Simulation summary

Measurements on SnO (Cmc21) find a = 5, b = 5.72, c = 11.12 Å (diffraction, on the paper's own axes). Measurements on SnO (tetragonal, P4/nmm) at ambient pressure find a density of 6.45 g/cm³ (298 K).
Q: What does PBE+D3(BJ) give for orthorhombic stannous oxide (#36) (at a pressure of 0.5 GPa)?
A: The lattice constant a is 4.589 Å, the b lattice parameter is 5.093 Å, the cell parameter along the c axis is 11.77 Å, the ρ is 6.503 g/cm³, the mean distance to the closest neighbouring atom is 2.167 Å and the shortest Sn–neighbor distance in the first coordination shell is 2.167 Å.

As measured, Co2Sn (P63/mmc) at ambient pressure has a = 4.109, c = 5.18 Å (diffraction).
Q: What does r2SCAN meta-GGA give for hexagonal Co$_2$Sn (#194) (at a pressure of 6 GPa)?
A: The lattice constant a is 4.260 Å, the cell parameter along the c axis is 5.069 Å, the ρ is 9.865 g/cm³, the mean distance to the closest neighbouring atom is 2.484 Å and the average Sn-site bond length (11 nearest neighbors) is 2.641 Å.

Task: estimate the DFT (PBE) result for trigonal MgZn$_2$O$_3$ (#156) (at a pressure of 6 GPa).
Answer: lattice constant a 3.224 Å, cell parameter along the c axis 7.852 Å, ρ 4.770 g/cm³, mean distance to the closest neighbouring atom 1.966 Å, shortest O–neighbor distance in the first coordination shell 1.958 Å and maximum first-shell bond length around oxygen 1.979 Å

Q: What does DFT-LDA give for orthorhombic TiZr$_2$O$_6$ (#71)?
A: The lattice constant a is 3.516 Å, the b lattice parameter is 4.944 Å, the cell parameter along the c axis is 10.42 Å, the ρ is 5.982 g/cm³, the mean distance to the closest neighbouring atom is 2.099 Å and the shortest Ti–neighbor distance in the first coordination shell is 2.073 Å.

Measurements on Te2V2O9 (Fdd2) find a = 6.794, b = 28.01, c = 7.218 Å (diffraction, on the paper's own axes).
Q: What does DFT (PBEsol) give for orthorhombic Te$_2$V$_2$O$_9$ (#43) ((001) in-plane biaxial strain of +3%)?
A: The lattice constant a is 6.955 Å, the b lattice parameter is 28.84 Å, the cell parameter along the c axis is 6.979 Å, the ρ is 4.755 g/cm³, the mean distance to the closest neighbouring atom is 1.784 Å and the shortest Te–neighbor distance in the first coordination shell is 1.889 Å.

Q: What does DFT (PBE) give for BaMgSe2 (R-3m) (at 6 GPa)?
A: The lattice constant a is 4.150 Å, the cell parameter along the c axis is 20.55 Å, the ρ is 5.194 g/cm³, the mean distance to the closest neighbouring atom is 2.861 Å, the shortest Ba–neighbor distance in the first coordination shell is 3.152 Å and the maximum first-shell bond length around barium is 3.152 Å.

Q: What does DFT (PBE) give for monoclinic ordered In$_{0.375}$Ga$_{0.625}$Sb (#6) (uniaxial [001] strain of +1%)?
A: The lattice constant a is 7.802 Å, the b lattice parameter is 4.503 Å, the cell parameter along the c axis is 15.10 Å, the ρ is 5.303 g/cm³, the mean distance to the closest neighbouring atom is 2.728 Å and the shortest Ga–neighbor distance in the first coordination shell is 2.676 Å.

Q: What does DFT (PBEsol) give for orthorhombic ordered Ga$_{0.75}$Al$_{0.25}$N (#38) (uniaxial [010] strain of +2%)?
A: The lattice constant a is 3.166 Å, the b lattice parameter is 6.445 Å, the cell parameter along the c axis is 8.817 Å, the ρ is 5.393 g/cm³, the mean distance to the closest neighbouring atom is 1.926 Å and the shortest Al–neighbor distance in the first coordination shell is 1.908 Å.